DFT results

| Compound | Symmetry | Case | experiment | Theory | Volume [Å³/atom] |
|---|---|---|---|---|---|
| Ge3Se4 | C2/m, #12 | - | - | r²SCAN+rVV10 | 27.2 |
| SrBr2 | P4/n, #85 | - | volume = 32.08 Å³/atom (diffraction) | r²SCAN | 32.6 |
| Ga5Ge3 | C2, #5 | - | - | r²SCAN | 21.1 |
| CsRb2AuPb3Sn | Pmn21, #31 | - | - | r²SCAN+rVV10 | 40.2 |
| NaBaB11C | P4mm, #99 | - | - | r²SCAN+rVV10 | 10.3 |
| Ca2Ga(CN2)2N | Pmmn, #59 | - | - | r²SCAN | 13.3 |
| ZrNb2O5 | I-4m2 | - | - | r²SCAN | 13.0 |
| TaFe2Rh | P4/mmm | - | - | r²SCAN | 13.7 |
| AgTaSb2S6 | P21, #4 | - | - | r²SCAN+rVV10 | 23.3 |
| FePdF4 | Cmmm, #65 | - | - | r²SCAN+U | 13.1 |
| PbNiO(BO3) | Pnma, #62 | - | - | r²SCAN+U | 11.7 |
| Al4GeC2 | Fd-3m, #227 | - | - | r²SCAN | 14.0 |
| Fr2Te | P63/mmc, #194 | - | - | r²SCAN+rVV10 | 49.6 |
| SbTeS | C2/m | - | - | optB86b-vdW | 29.1 |
| PdZrF8 | Cm, #8 | - | - | r²SCAN+rVV10 | 12.1 |
| SrP2Se7 | P21 | no spin | - | r²SCAN | 29.4 |